First-principles data

formula	symmetry	system	theory	remark	result	experiment
Cu3AsS4	P-43m, cubic	under biaxial strain of +3% in the (111) plane	HSE	-	strain-induced change in total energy 14.35 meV per atom; mean in-plane stress σ∥ (positive = tensile) 3.921 GPa	-
VGeO4	I-4	-3% uniaxial strain along [001], other dimensions held	PET-OMat-S (machine-learned potential)	-	lowest q = 0 optical phonon frequency ν_opt (minus sign if imaginary) 126.2 cm-1	-
Pt3Cu	P63/mmc, hexagonal	-	SOGGA	-	mean atomic volume 14.1 A^3/atom	-
Ru2ZnP	P4/mmm, tetragonal	-	PET-MAD-S 1.6 (machine-learned potential)	-	Hill-averaged shear modulus GH 105.9 GPa; Young's modulus (Voigt–Reuss–Hill average) 271.0 GPa; elastic stiffness constant C11 409.3 GPa; elastic stiffness constant C12 136.7 GPa; elastic stiffness constant C13 106.3 GPa; elastic stiffness constant C33 336.6 GPa	-
Pt6CuSb	Fm-3m, cubic	-	r²SCAN	-	mean atomic volume 15.5 A^3/atom	-
γ′-tetranickel nitride	-	(001) in-plane biaxial strain of +2.4%, no out-of-plane cell relaxation	CHGNet 0.3.0 (machine-learned potential)	-	lowest q = 0 optical phonon frequency ν_opt (minus sign if imaginary) -164.7 cm-1	-
Ti3PtZn2	P-3m1, trigonal	-	GGA-PBEsol	-	electronic DOS in a window of about ±0.2 eV centered on the Fermi energy 1.109 states/eV per atom; elastic stiffness constant C11 227.2 GPa; elastic stiffness constant C12 134.6 GPa; elastic stiffness constant C13 84.56 GPa; elastic stiffness constant C33 262.5 GPa; elastic stiffness constant C44 22.41 GPa	-
NaRa2O6Br	Fm-3m	-	N12-SX	-	calculated lowest direct band-gap energy E_dir 2.891 eV	-
BaCu2GeSe4	I222, orthorhombic	-	rev-vdW-DF2	-	formation enthalpy -0.68 eV/atom	-
Ca3As2P	P-62m, hexagonal	+1.5% [0001] uniaxial strain	SevenNet-0 (machine-learned potential)	-	mean atomic volume 26.3 A^3/atom	-
Ti4C	I41/amd	-	HSE	doubtful: it includes the strain energy of another functional's geometry	formation enthalpy -0.30 eV/atom	-
BaCaLi2Zn2	P-3m1	-	HSE	-	lowest q = 0 optical phonon frequency ν_opt (minus sign if imaginary) 50.01 cm-1	-
ordered Mg0.25Cd0.5Zn0.25Se	R3m, rhombohedral	-	MACE-MPA-0 (machine-learned potential)	-	Hill-averaged shear modulus GH 15.85 GPa; Young's modulus (Voigt–Reuss–Hill average) 42.49 GPa; elastic stiffness constant C11 69.91 GPa; elastic stiffness constant C12 33.38 GPa; elastic stiffness constant C13 28.48 GPa; elastic stiffness constant C33 79.29 GPa	-
SrAg2GaSn	I4mm, tetragonal	-	HISS	-	mean atomic volume 23.9 A^3/atom	-
Ba2LaRuO6	P-1, triclinic	under biaxial strain of -0.5% in the (100) plane	PBEsol+DMFT	not the ground state	largest long-lived d-shell local moment in the paramagnetic state 2.380 Bohr magnetons; instantaneous d-shell moment (maximum over sites) 2.692 Bohr magnetons	-
MgBe3H4F4	C2, monoclinic	-	r²SCAN	-	ω_max(Γ) of the simulation cell 2087 cm-1	-
SrVNO2	P4mm, tetragonal	-	r²SCAN	-	lattice thermal conductivity at 300 K, averaged over x, y and z 7.412 W/m-K; 300 K lattice thermal conductivity (LTC) transverse to the c axis 8.873 W/m-K; lattice thermal conductivity (κxx + κyy + κzz)/3 at 300 K with one isotope per element 7.431 W/m-K	-
Zr3Ti3Ge2As	P-62m, hexagonal	under biaxial strain of -1% in the (0001) plane	PET-MAD-S 1.6 (machine-learned potential)	without LO-TO splitting	highest-frequency Γ mode without LO–TO splitting 289 cm-1	-
La2CoNiS6	R-3	-	r²SCAN	-	theoretical density 5.208 g/cm3; mean nearest-neighbour (NN) spacing 2.430 angstrom; unit-cell edge length a 6.716 angstrom; c 14.39 angstrom; average of the 2 shortest interatomic distances from the S site 2.335 angstrom	-
TaTi2MoCo2	Fmm2, orthorhombic	-	r²SCAN	-	electronic DOS in a window of about ±0.2 eV centered on the Fermi energy 1.014 states/eV per atom; orientationally averaged unscreened plasma frequency 2.576 eV; (ρλ)_avg over directions 16.97 10⁻¹⁶ Ω m²	-
Na3H2At	I4/mmm, tetragonal	-	GGA-PBEsol	-	electron effective mass 0.45 m_e	-
TiRuPtAl	P4mm, tetragonal	-	GGA-PBEsol	-	elastic stiffness constant C13 145.4 GPa; elastic stiffness constant C33 398.6 GPa; elastic stiffness constant C44 92.60 GPa; polycrystalline Poisson's ratio ν (Hill average) 0.325; longitudinal sound speed in the polycrystalline material 5.547 km s⁻¹; S-wave velocity of the polycrystalline material 2.825 km s⁻¹	-
PdTl2F6	Fm-3m, cubic	-	HSE	-	calculated band gap 3.70 eV	-
In2STe2	Imm2	-	PET-OMAD-S (machine-learned potential)	-	Hill-averaged shear modulus GH 13.62 GPa; Young's modulus (Voigt–Reuss–Hill average) 33.65 GPa; polycrystalline Poisson's ratio ν (Hill average) 0.235; longitudinal sound speed in the polycrystalline material 2.696 km s⁻¹; S-wave velocity of the polycrystalline material 1.587 km s⁻¹; θD from the mean sound velocity 165.4 K	-
CaAuInGa	C2/m, monoclinic	-	HSE12	-	calculated band gap 0.00 eV	-
ordered In0.5Ga0.5BAs2	Amm2, orthorhombic	-	HSE	-	mean atomic volume 19.1 A^3/atom	-
AgTlSe2	C2/m, monoclinic	-	GGA-PBEsol	-	mean atomic volume 22.6 A^3/atom	AgTlSe2 (P-31m): volume 28.01 Å³/atom (diffraction)
MnSe (manganese selenide)	Cmc21, orthorhombic	-	GAM	-	mean atomic volume 27.2 A^3/atom	MnSe (P63mc): volume 24.70 Å³/atom (diffraction)
Hf2NbCN2	I4/mmm	-	SCAN	-	mean atomic volume 11.4 A^3/atom	-
NbCd2	P6/mmm, hexagonal	-	HSE	-	lowest q = 0 optical phonon frequency ν_opt (minus sign if imaginary) 42.43 cm-1	-
RuRhZnSn	F-43m	-	GGA-PBEsol	-	electronic DOS in a window of about ±0.2 eV centered on the Fermi energy 0.301 states/eV per atom; mean Fermi velocity ⟨vF⟩ 7.498 10⁵ m/s	-
MgScHf	P4/nmm, tetragonal	-	MACE-MPA-0 (machine-learned potential)	-	mean atomic volume 23.1 A^3/atom	-